Q: What does HSE06 hybrid DFT give for Cd2HgSe3 [Cm]?
A: The cell volume per atom is 29.2 Å3/atom.

Q: What does PET-OMat-S (machine-learned potential) give for Hf2Mn3Ga [R-3m, #166] (biaxial ε_∥ = -0.5%, (0001) plane)?
A: The cell volume per atom is 14.5 Å3/atom.

Q: What does TM give for WMoRu3Ag3 [Amm2]?
A: The cell volume per atom is 15.1 Å3/atom.

Q: What does SevenNet-0+D3(BJ) (machine-learned potential) give for ZnCd5O6 [P31m, #157]?
A: The cell volume per atom is 15.8 Å3/atom.

Q: What does MACE-MPA-0 (machine-learned potential) give for RbKAuAs [P21/m, #11]?
A: The cell volume per atom is 32.3 Å3/atom.

Q: What does DFT (PBEsol) give for Hf2SnTe3H6 [Cm, #8]?
A: The cell volume per atom is 14.4 Å3/atom.

Q: What does r2SCAN+D3(BJ) give for In2Ga2S3Se [Cm, #8]?
A: The cell volume per atom is 24.7 Å3/atom.

Q: What does DFT-LDA give for antimony [C2/m, #12]?
A: The cell volume per atom is 29.4 Å3/atom.
Measurements on Sb (R-3m) find a volume of 30.21 Å³/atom (299 K, diffraction).

Task: estimate the DFT (PBEsol) result for BaAlSiN3 [P21].
Answer: cell volume per atom 12.6 Å3/atom

Q: What does PET-OMat-S (machine-learned potential) give for BaSrPdAg [Amm2, #38] (biaxial ε_∥ = -1%, (001) plane)?
A: The cell volume per atom is 31.8 Å3/atom.

Task: estimate the GFN1-xTB (tight binding) result for Ga2Al3P4As [Imm2, #44] (biaxial ε_∥ = +2.4%, (010) plane).
Answer: cell volume per atom 22.6 Å3/atom

Q: What does PBEsol+D3(BJ) give for CsZn4P3 [P4/mmm, #123] (ε_[001] = +1.2%, uniaxial)?
A: The cell volume per atom is 19.6 Å3/atom.
In experiments on unstrained CsZn4P3 (P4/mmm), the volume is 21.56 Å³/atom (200 K, diffraction).